K4Ti2NH2OF15 (P1) | r²SCAN | bulk modulus: 15 GPa
Co3Cu2O5 (R3m) | r²SCAN+U | bulk modulus: 171 GPa
Ca5La3N12Ni2Ti4 (Amm2) | r²SCAN | bulk modulus: 129 GPa
Cu3V2O8 (P21/c) | r²SCAN+U | bulk modulus: 84 GPa; vs experimental value: Cu3V2O8 (phase not stated): bulk modulus 52 GPa
Mo2O5 (Pmmn) | r²SCAN+U | bulk modulus: 111 GPa
WC-type VN (P-6m2) | r²SCAN | bulk modulus: 358 GPa; vs experimental value: VN (Fm-3m): bulk modulus 267.7 GPa (film, from elastic constants measured by line-focus acoustic microscopy)
IO4Te2 (P-1) | r²SCAN+rVV10 | bulk modulus: 14 GPa
Mn2Ni2SbSi (I-42d) | r²SCAN | bulk modulus: 119 GPa
Sb6Sn5TeZn4 (F-43m) | r²SCAN+rVV10 | bulk modulus: 49 GPa
h-FeO3Sc | r²SCAN+U | bulk modulus: 186 GPa
KMoO2 (R-3m) | r²SCAN+U | bulk modulus: 108 GPa
Cl6FeMo (P-62m) | r²SCAN+U+rVV10 | bulk modulus: 15 GPa